DFT results

- BaTiWO6 (barium titanium tungsten oxide) [No. 149]: DFT (PBEsol) mean atomic volume 14.6 A^3/atom
- L12 Pt3Sn [No. 221]: SCAN mean atomic volume 15.8 A^3/atom [experimental value: volume 16.00 Å³/atom (diffraction)]
- InAl3N4 [Pm], -1% biaxial strain in the (010) plane: PET-OMAD-S (machine-learned potential) mean atomic volume 11.5 A^3/atom
- Hf3ZrN (hafnium zirconium nitride) [No. 221]: SCAN mean atomic volume 18.1 A^3/atom
- Na3AgF3Br [No. 221]: DFT (PBEsol) mean atomic volume 17.0 A^3/atom
- WIrGe (tungsten iridium germanide) [No. 216]: vdW-DF3-opt2 mean atomic volume 17.3 A^3/atom
- Ag2Zn3Al3 [R32]: DFT (r2SCAN) mean atomic volume 15.8 A^3/atom
- Co3IrNi [Cm]: DFT (PBEsol) mean atomic volume 11.2 A^3/atom
- YZrPd2Sb2 (yttrium zirconium palladium antimonide) [No. 164]: DFT-LDA mean atomic volume 20.1 A^3/atom
- Cs2Li4BrCl5 [I-42m]: hybrid DFT (HSE06) mean atomic volume 26.4 A^3/atom
- CdHg6Te7 [R3m]: DFT-LDA mean atomic volume 33.5 A^3/atom
- TaNiGe (tantalum nickel germanide) [No. 186]: PET-OMat-S (machine-learned potential) mean atomic volume 14.6 A^3/atom
- Cu6SiO8 [No. 216]: MS-B86bl mean atomic volume 15.1 A^3/atom
- Mo-Ir-Ga compound MoIr2Ga [No. 123]: DFT (PBEsol) mean atomic volume 14.1 A^3/atom
- Ga2Al2Te3SSe2 [P1]: HISS mean atomic volume 28.2 A^3/atom
- In3AlP2Sb2 [No. 8]: DFT (r2SCAN) mean atomic volume 28.6 A^3/atom
- Ti3NbN (titanium niobium nitride) [No. 221]: hybrid DFT (HSE06) mean atomic volume 14.3 A^3/atom
- CuAu-type NbIr, -1% uniaxial deformation along [100]: DFT (r2SCAN) mean atomic volume 15.8 A^3/atom [experimental value: unstrained NbIr (P4/mmm): volume 15.68 Å³/atom (diffraction)]
- Co-Hf-Ga compound Co2HfGa [No. 123], -1.5% (001) biaxial strain: MACE-MPA-0 (machine-learned potential) mean atomic volume 13.5 A^3/atom
- WPt [P4/nmm]: PET-OMAD-S (machine-learned potential) mean atomic volume 15.3 A^3/atom
- CuSi2P3 [No. 44], at 9 GPa: DFT (PBEsol) mean atomic volume 16.5 A^3/atom
- 2H-CuAlO2 [No. 194], +2% (11-20) biaxial strain: rigid-ion Morse (force field) mean atomic volume 10.1 A^3/atom [experimental value: unstrained CuAlO2 (P63/mmc): volume 9.99 Å³/atom (diffraction)]
- Sc6AlSn [P4/mmm]: PET-OMAD-S (machine-learned potential) mean atomic volume 21.4 A^3/atom
- Zr3Ti3Ge2As [No. 189], +2% (0001) biaxial strain: hybrid DFT (HSE06) mean atomic volume 18.1 A^3/atom
- ZrW2Si6 (zirconium tungsten silicide) [No. 21]: PET-MAD-S 1.6 (machine-learned potential) mean atomic volume 14.2 A^3/atom
- InAl3AsBi3 [No. 160]: rev-vdW-DF2 mean atomic volume 32.2 A^3/atom
- Ta-Ru-Zn-Ni compound TaRuZnNi [No. 47]: DFT-LDA mean atomic volume 13.3 A^3/atom
- ZrSe2 [R3m]: rVV10 mean atomic volume 25.9 A^3/atom
- KAgC2 (potassium silver carbide) [No. 123], -2.25% (110) biaxial strain: hybrid DFT (HSE06) mean atomic volume 23.8 A^3/atom
- BeCdSnSiP4 [I-4]: r2SCAN+D3(BJ) mean atomic volume 20.4 A^3/atom
- CaZnO2 (calcium zinc oxide) [No. 63]: DFT (r2SCAN) mean atomic volume 12.3 A^3/atom
- AsNO [No. 24]: DFT-LDA mean atomic volume 14.6 A^3/atom